PET-OMat-S (machine-learned potential) predicts that ordered In₀.₅Al₀.₅P in No. 115 (+1.6% (100) biaxial strain) has a volume of 24.0 Å³ per atom.
DFT-PBEsol gives Pt2Al3 in P-3m1 (+1.5% biaxial strain in the (0001) plane) a volume of 16.2 Å³ per atom.
rSCAN gives half-Heusler BiFeNb a volume of 18.4 Å³ per atom.
Experimentally, unstrained In2Au (Fm-3m) has a volume of 22.91 Å³/atom (diffraction). DFT (r2SCAN) gives fluorite-type In₂Au (uniaxial [001] strain of -0.5%) a volume of 23.7 Å³ per atom.
When unstrained NaF (Fm-3m) is measured, the volume is 12.44 Å³/atom (303 K, diffraction). DFT-PBEsol gives rock-salt sodium fluoride in No. 225 (+0.5% (001) biaxial strain) a volume of 12.6 Å³ per atom.
Measurements on unstrained Sn2Ni3S2 (R-3m) find a volume of 16.19 Å³/atom (diffraction). DFT-PBEsol predicts that shandite Sn₂Ni₃S₂ (+1.5% (0001) biaxial strain) has a volume of 16.1 Å³ per atom.
DFT (r2SCAN) predicts that InB₃N₄ in No. 215 (+1.5% (001) biaxial strain) has a volume of 8.2 Å³ per atom.
PW91 gives TaZrSi₂ in No. 123 a volume of 18.2 Å³ per atom.
PET-MAD-S 1.6 (machine-learned potential) gives B3 aluminum phosphide (-1% (001) biaxial strain) a volume of 20.3 Å³ per atom.
Measurements on RbI (Fm-3m) at ambient pressure find a volume of 49.47 Å³/atom (diffraction). PET-OMAD-S (machine-learned potential) predicts that B1 rubidium iodide (1 GPa) has a volume of 44.9 Å³ per atom.
PET-OMAD-S (machine-learned potential) gives Ir₃Ru in No. 221 a volume of 13.9 Å³ per atom.
Experimentally, Pt2Si (I4/mmm) at ambient pressure has a volume of 15.49 Å³/atom (diffraction). DFT (r2SCAN) gives Pt2Si in I4/mmm (at 6 GPa) a volume of 15.1 Å³ per atom.
DFT (r2SCAN) gives ordered Sn₀.₅Ge₀.₂₅Si₀.₂₅ in No. 115 (uniaxial [001] strain of +1%) a volume of 28.0 Å³ per atom.
When AlCu (C2/m) is measured, the volume is 14.03 Å³/atom (diffraction). DFT (LDA) gives AlCu in No. 166 a volume of 13.0 Å³ per atom.
When unstrained CaO (Fm-3m) is measured, the volume is 13.97 Å³/atom (293 K, diffraction). DFT-PBEsol predicts that rock-salt calcium oxide in No. 225 (uniaxial [111] strain of -0.8%) has a volume of 13.6 Å³ per atom.
Measurements on Pd (Fm-3m) find a volume of 14.75 Å³/atom (diffraction). DFT-PBE predicts that face-centered cubic palladium has a volume of 15.3 Å³ per atom.
DFT-PBEsol gives ordered Zr₀.₂₅Hf₀.₇₅N in No. 221 a volume of 11.5 Å³ per atom.
Measurements on CuAlO2 (R-3m) find a volume of 10.04 Å³/atom (diffraction). rigid-ion Morse (force field) predicts that delafossite copper aluminum oxide in No. 166 has a volume of 9.8 Å³ per atom.
DFT (LDA) gives Na₄H₃I in No. 221 a volume of 21.1 Å³ per atom.
Experimentally, Ge (Fd-3m) has a volume of 22.64 Å³/atom (298 K, diffraction). RPBE predicts that α-germanium has a volume of 24.6 Å³ per atom.
When Zn (P63/mmc) is measured, the volume is 15.21 Å³/atom (diffraction). DFT (r2SCAN) predicts that hcp zinc (remark: doubtful: the k-mesh, or the interpolation on it, may be too coarse) has a volume of 14.2 Å³ per atom.
DFT-PBEsol predicts that ZnMgSSe in No. 25 has a volume of 22.4 Å³ per atom.
MACE-MPA-0 (machine-learned potential) gives NbTiHfN₃ in No. 107 a volume of 10.9 Å³ per atom.
DFT-PBEsol predicts that Ta₂ZrC₃ in No. 164 has a volume of 11.5 Å³ per atom.